When PbSe (Fm-3m) is measured, the smallest direct gap is 0.29 eV (rocksalt, 300 K, direct). According to HSE06 hybrid DFT, rock-salt lead selenide (Fm-3m) (on the r2SCAN+rVV10 structure) has a computed least direct gap of 0.72 eV.
In the lab, Rb2CuCl4 (Cmce) shows a = 15.54 Å (295 K, neutron powder diffraction, on the paper's own axes). At the rVV10 level, orthorhombic rubidium tetrachlorocuprate (Cmce) shows a lattice constant a of 15.693 Å, a lattice constant b of 7.087 Å and a lattice constant c of 7.088 Å.
In experiments on CsErZnSe3 (Cmcm), the optical gap is 2.56 eV (for the face normal to the 10.9 Å axis, at an unstated temperature, by optical absorption, on a single crystal). According to SCAN, orthorhombic CsErZnSe3 (Cmcm) (remark: 4f levels left out) has a computed band gap of 2.61 eV.
At the B3LYP level, NaCl-type uranium nitride shows a net magnetic moment of 0.03 μB/atom.
As measured, HoPO4 (I41/amd) has a volume of 11.86 Å³/atom (diffraction). At the rev-vdW-DF2 level, tetragonal holmium phosphate (I41/amd) shows a volume of 11.9 Å³/atom.
According to HSE06+D3, orthorhombic Pb4V2O4(Se2O5)(SeO3)4 (Fdd2) has a computed least direct gap of 3.66 eV.
Experimentally, YGa (Cmcm) has a formation enthalpy of -140 kJ/mol (powder, high-temperature direct synthesis calorimetry). According to DFT (PBE), YGa (Cmcm) has a formation energy of -0.67 eV/atom.
When TiFe (Pm-3m) is measured, a = 2.978 Å (295 K, powder X-ray diffraction). At the B3LYP level, cubic TiFe (Pm-3m) shows a lattice constant a of 2.957 Å.
Experimentally, TeO2 (P41212) has a = 4.805, c = 7.609 Å (tetragonal, distorted rutile). According to revTPSS, paratellurite (tellurium dioxide) has a lattice constant a of 4.836 Å and a lattice constant c of 7.577 Å.
In the lab, K2Se (Fm-3m) shows a volume of 37.69 Å³/atom (diffraction). According to PBE+D3, antifluorite potassium selenide has a volume of 36.7 Å³/atom.
At the vdW-DF3-opt2 level, half-Heusler TiCoSn shows a formation energy of -0.34 eV/atom.
As measured, CsI (Pm-3m) has an electronic permittivity of 3.02 (290 K). According to PBE0, CsCl-type cesium iodide (Pm-3m) has an electronic permittivity of 3.03.
According to BLYP, Cs2Hg3I8 (Cm) (remark: it relaxed far from the starting structure) has a formation energy of -0.69 eV/atom.
When ZrB12 (Fm-3m) is measured, the bulk modulus is 234 GPa (from elastic constants measured at low temperature). At the HSE06+D3 level, cubic zirconium dodecaboride (Fm-3m) shows a bulk modulus of 255 GPa.
According to HSE06 hybrid DFT, EuTiO3 (Pm-3m) has a formation energy of -3.25 eV/atom.
In experiments on SnS (Pnma), the band gap is 1.1 eV (herzenbergite, indirect). According to r²SCANh, α-SnS (Pnma) has a computed band gap of 1.55 eV.